Calculated properties

Experiment gives unstrained PbSe0.5Te0.5 (alloy, Fm-3m) a band gap of 0.3 eV (300 K, optical gap). PBEsol gives ordered PbSe0.5Te0.5 (P4mm, tetragonal) (-1% uniaxial strain along [001]) a calculated band gap of 0.26 eV. PBEsol predicts that RbGeBrI2 (Cm, monoclinic) (+2.4% uniaxial strain along [001]) has a lattice parameter along the a axis of 8.470 Å, a lattice parameter b of 8.246 Å, a length of lattice vector c of 5.677 Å, a ρ_calc of 4.132 g cm⁻³, an avg. NN distance r_NN of 2.868 Å and a largest Rb–ligand distance in the first coordination shell of 4.162 Å.